{"formula": "AlRh", "sg": "P213, No. 198", "xc": "CHGNet 0.3.0 (machine-learned potential)", "volume [Å³ per atom]": 14}
{"formula": "Al3Pd2", "sg": "P63/mmc, No. 194", "xc": "optB88-vdW", "remark": "doubtful: it includes the strain energy of another functional's geometry", "formation energy [eV per atom]": -0.6}
{"formula": "CoIr2Nb", "sg": "Amm2, No. 38", "xc": "rMS-RPBEl", "remark": "doubtful: it includes the strain energy of another functional's geometry", "energy relative to the Cmcm structure [meV/atom]": 15.10}
{"formula": "AsBa2BiLi2", "sg": "P-6m2, No. 187", "xc": "mBJ", "hole mass (harmonic mean over directions) [m_e]": 0.319}
{"formula": "Co2FeNi", "sg": "I-4m2, No. 119", "case": "+1.6% biaxial strain in the (001) plane", "xc": "r2SCAN meta-GGA", "mean in-plane stress, positive in tension [GPa]": 1.715}
{"formula": "B2LaV2", "sg": "I4/mmm, No. 139", "xc": "DFT-LDA", "volume [Å³ per atom]": 15}
{"formula": "GeO6SnSr2", "sg": "C2/m, No. 12", "xc": "DFT (PBEsol)", "volume [Å³ per atom]": 12}
{"formula": "GaInTi4", "sg": "C2/m, No. 12", "xc": "SevenNet-0 (machine-learned potential)", "remark": "doubtful: it relaxed to a cell whose proportions differ from the given one's by over 8%", "formation energy [eV per atom]": -0.3}
{"formula": "C10H8Br2Cl2N2Pd", "sg": "P-1, No. 2", "xc": "sX-LDA", "calculated band gap [eV]": 3.8}
{"formula": "MoNiV2", "sg": "P4/mmm, No. 123", "case": "at 1.5 GPa", "xc": "WC", "density of states within about 0.2 eV of the Fermi level [states/eV per atom]": 1.276}
{"formula": "C6H4Br2O2S", "sg": "Pc, No. 7", "xc": "MS0", "remark": "doubtful: it includes the strain energy of another functional's geometry", "formation energy [eV per atom]": -0.2}
{"formula": "BaCaSn2O6", "sg": "Amm2", "xc": "r2SCAN meta-GGA", "formation energy [eV per atom]": -2.4}
{"formula": "Bi2SnTi6", "sg": "P-62m, No. 189", "xc": "PET-OMat-S (machine-learned potential)", "remark": "without LO-TO splitting", "highest zone-center phonon frequency [cm⁻¹]": 290}
{"formula": "Nb2Mo5", "sg": "I4/mmm", "case": "-0.8% uniaxial strain along [110]", "xc": "SevenNet-l3i5 (machine-learned potential)", "volume [Å³ per atom]": 17}
{"formula": "Li2PdIn", "sg": "F-43m", "xc": "WC", "calculated band gap [eV]": 0.0}
{"formula": "Al2CS", "sg": "I-42d", "xc": "r2SCAN meta-GGA", "mean electron effective mass [electron masses]": 0.32}
{"formula": "NbPt4S6Se4", "sg": "P3m1, No. 156", "case": "+2.4% uniaxial strain along [11-20]", "xc": "SCAN+rVV10", "calculated band gap [eV]": 0.0}
{"formula": "Cd4S2SeTe", "sg": "P-4m2, No. 115", "xc": "HSE06 hybrid DFT", "calculated smallest direct gap [eV]": 1.381}
{"formula": "Cu4P3Te4", "sg": "P-1, No. 2", "xc": "PET-OMAD-S (machine-learned potential)", "volume [Å³ per atom]": 22}
{"formula": "As2GaNi7", "sg": "I4/mmm, No. 139", "xc": "MS-B86bl", "formation energy [eV per atom]": -0.3}
{"formula": "WSe2", "sg": "P-6m2", "case": "at 1 GPa", "xc": "rev-vdW-DF2", "volume [Å³ per atom]": 21, "experiment": "WSe2 (P63/mmc) at ambient pressure: volume = 20.15 Å³/atom (diffraction)"}
{"formula": "Co2Cu7", "sg": "P-31m, No. 162", "case": "on the lattice of Co2Pt7", "xc": "PBEsol+DMFT", "calculated band gap [eV]": 0.0}
{"formula": "Co2Fe3Pt", "sg": "P-3m1, No. 164", "case": "on the lattice of Fe3Co2Ni", "xc": "DFT (PBEsol)", "calculated band gap [eV]": 0.0}
{"formula": "Mg3Pb3Se5Te", "sg": "P3m1, No. 156", "xc": "r2SCAN meta-GGA", "mean electron effective mass [electron masses]": 0.66}
{"formula": "MgPb4S5", "sg": "R-3m, No. 166", "case": "-1% uniaxial strain along [11-20]", "xc": "r2SCAN meta-GGA", "energy relative to the unstrained cell [meV/atom]": 0.518, "uniaxial stress, positive in tension [GPa]": -0.639}
{"formula": "BaZnSi", "sg": "P63/mmc", "xc": "DFT (PBEsol)", "volume [Å³ per atom]": 26, "experiment": "volume = 26.90 Å³/atom (diffraction)"}
{"formula": "FeSi-type RuSi", "case": "+0.75% biaxial strain in the (111) plane", "xc": "HSE06 hybrid DFT", "volume [Å³ per atom]": 13}
{"formula": "IrSc3Zn2", "sg": "I4/mmm, No. 139", "case": "-1% biaxial strain in the (001) plane", "xc": "DFT (PBEsol)", "calculated band gap [eV]": 0.0}
{"formula": "AuAlSe2", "sg": "R3m", "xc": "DFT (PBEsol)", "calculated band gap [eV]": 0.0}
{"formula": "HgSeSi", "sg": "P3m1, No. 156", "xc": "DFT-LDA", "lowest optical phonon at the zone centre (negative if imaginary) [cm⁻¹]": 92.48}
{"formula": "PbSiCSn", "sg": "Pmm2", "xc": "DFT-LDA", "remark": "doubtful", "density of states within about 0.2 eV of the Fermi level [states/eV per atom]": 0.346}
{"formula": "RhSiTa4", "sg": "I422, No. 97", "xc": "DFT (PBEsol)", "remark": "without LO-TO splitting", "highest zone-center phonon frequency [cm⁻¹]": 403}